Calculated properties

- K$_{2}$HgSnSe$_{4}$ (I$\bar{4}$2m): DFT-PBEsol V/N 27.9 Å3/atom [measured: volume = 28.27 Å³/atom (diffraction)]
- Sn$_{4}$CGe$_{3}$ (P3m1): DFT-HSE06 density of states within about 0.2 eV of the Fermi energy 0.095 states/eV per atom
- LaCdZnAl$_{2}$ (I$\bar{4}$m2): DFT-PBEsol formation energy -0.36 eV atom⁻¹
- Mg$_{3}$Pd$_{6}$AgAu$_{2}$ (C2/m): DFT-r2SCAN formation energy -0.51 eV atom⁻¹